Calculated properties

Calculations on Pd2GaSb (Pmn2_1) with GGA-PBEsol yield a cell volume per atom of 17 Å³/atom. With r²SCAN, we obtain for 2H-aluminum nitride (+1.5% biaxial strain in the (0001) plane) (remark: without LO-TO splitting) a highest phonon wavenumber at q = 0 (without LO–TO splitting) of 729 1/cm. Experimentally, AlN (F-43m) has a highest zone-centre phonon of 646 cm⁻¹ (film, infrared spectroscopic ellipsometry). Calculations on KLi2AuO2 (Imm2) with MACE-MPA-0 (machine-learned potential) yield a lowest Γ-point phonon frequency excluding acoustic modes (imaginary reported as negative) of -231.6 1/cm. With vdW-DF-C09, we obtain for SrPbBr4 (P4/nmm) an E_form of -1.8 eV atom⁻¹. Calculations on Li8SnO6 (octalithium stannate) (P6_3cm) with GGA-PBE yield a direction-averaged hole mass m_h (harmonic mean) of 2.029 m_e. With HSE06@PBE, we obtain for W3MoSe6Te2 (Pm) (-0.8% biaxial strain in the (001) plane) a calculated bandgap energy of 1.2 eV. With MACE-MPA-0 (machine-learned potential), we obtain for GeZr2SiO8 (Cmm2) (Cmm2 order with 60% unlike pairs) a cell volume per atom of 11 Å³/atom. With TPSS, we obtain for multilayer Ti3C2 MXene (at 8 GPa) (remark: doubtful) a D(E) averaged from about 0.2 eV below to about 0.2 eV above E_F of 0.275 states/eV per atom. Calculations on SbNbO4 (P2_1/c) (started as P-1) with GGA-PBEsol yield a cell volume per atom of 14 Å³/atom. Measurements on SbNbO4 (Pna21) find a volume of 13.47 Å³/atom (diffraction). With GGA-PBE, we obtain for Ti2AlC MAX phase (P6_3/mmc) a D(E) averaged from about 0.2 eV below to about 0.2 eV above E_F of 0.342 states/eV per atom. Calculations on B2NP (P3m1) with r²SCAN yield a direction-averaged hole mass m_h (harmonic mean) of 0.310 m_e. Calculations on CoAuCu2Sn4 (P3m1) (at 4.5 GPa) with GGA-PBE yield a volume change of -4.484 %. Calculations on In2Hf2O7 (C2/m) with GGA-PBE yield a G_H of 25.69 GPa, an isotropic Young's modulus in the Voigt–Reuss–Hill (VRH) scheme of 71.42 GPa, a polycrystalline Poisson's ratio ν (Hill average) of 0.390, a polycrystalline longitudinal sound velocity of 4.585 km/s and a transverse sound velocity v_t of the polycrystalline aggregate of 1.945 km/s. With HSE, we obtain for YNbO4 (P-4m2) a calculated lowest direct band-gap energy E_dir of 3.466 eV. When YNbO4 (C2/c) is measured, the optical gap is 4.3 eV (luminescence excitation spectrum). Calculations on B2 cobalt monosilicide with LDA yield a D(E) averaged from about 0.2 eV below to about 0.2 eV above E_F of 0.890 states/eV per atom, a spin polarization near the Fermi level of -51.74 %, a highest spin magnetic moment among all atomic sites of 0.437 Bohr magnetons and an energy relative to the P213 phase of 215.4 meV per atom. With LDA, we obtain for PbHgSe2 (P3m1) a direction-averaged hole mass m_h (harmonic mean) of 0.548 m_e. Calculations on Mo3ReS4Se4 (P-6m2) with GGA-PBEsol yield a net magnetization of 0.0 Bohr magnetons per atom. With PBEsol+SOC, we obtain for a sheet of TiSnS3Se (+3% biaxial strain in its plane) a D(E) averaged from about 0.2 eV below to about 0.2 eV above E_F of 0.194 states/eV per atom. Calculations on a 2D slab of InTe (indium monotelluride) (-1% biaxial strain in its plane) with PW91 (remark: without LO-TO splitting) yield a highest phonon wavenumber at q = 0 (without LO–TO splitting) of 199 1/cm. With PBEsol0, we obtain for Sc2AlN3 (P-3m1) (+1.6% uniaxial strain along [0001], other dimensions held) a calculated bandgap energy of 2.1 eV. Calculations on Pb2SbNbO6 (Amm2) (+2.4% biaxial strain in the (001) plane) with HSE06@PBE yield a calculated bandgap energy of 1.4 eV. With GGA-PBEsol, we obtain for La2MoO6 (I-42m) (remark: doubtful) a m_e* of 2.01 m_e. With MS2, we obtain for face-centered cubic lithium (+1% biaxial strain in the (111) plane) a D(E) averaged from about 0.2 eV below to about 0.2 eV above E_F of 0.478 states/eV per atom, a mean magnitude of the group velocity on the Fermi surface of 8.219 10⁵ m/s, a strain energy E_s of 0.495 meV per atom and an average in-plane stress (tensile positive) of 0.334 GPa. With GGA-PBE, we obtain for rhombohedral bismuth ferrite a highest spin magnetic moment among all atomic sites of 3.701 Bohr magnetons. When it is measured, the ordered moment is 4.11 μB (rhombohedrally distorted perovskite, single crystal, for Fe). With GGA-PBE, we obtain for zircon-type cerium vanadate a net magnetization of 0.2 Bohr magnetons per atom. With r²SCAN, we obtain for MnNi6Al (P4/mmm) (remark: doubtful: it includes the strain energy of another functional's geometry) an E_form of -0.3 eV atom⁻¹. Calculations on hexagonal lanthanum oxide with GGA-PBE yield an elastic tensor component C33 of 133.5 GPa and an elastic tensor component C44 of 57.23 GPa. Calculations on V4AlS8 (F-43m) (+2.25% shear strain between [001] and [110]) with GGA-PBE yield a net magnetization of 0.4 Bohr magnetons per atom. With GGA-PBE, we obtain for Sn3SiC4 (Amm2) (Imm2 order) (remark: doubtful) a direction-averaged optical dielectric constant of 9.439. With MACE-MPA-0 (machine-learned potential), we obtain for LaYTi2O6 (P4/mmm) a lowest Γ-point phonon frequency excluding acoustic modes (imaginary reported as negative) of -125.8 1/cm. Calculations on TaNbN2 (Pm) with r²SCAN+rVV10 (remark: doubtful: it includes the strain energy of another functional's geometry) yield an E_form of -1.5 eV atom⁻¹. With r²SCAN+rVV10, we obtain for MgCdPb2O4 (I4mm) (-0.8% biaxial strain in the (001) plane) a cell length a of 5.714 Å, a cell length c of 25.58 Å, a mass per unit volume of 7.337 g/cm³, an average nearest-neighbour interatomic distance of 2.165 Å, a d_min(Pb–first shell) of 2.324 Å and a d_max from Pb to its first coordination shell of 2.340 Å.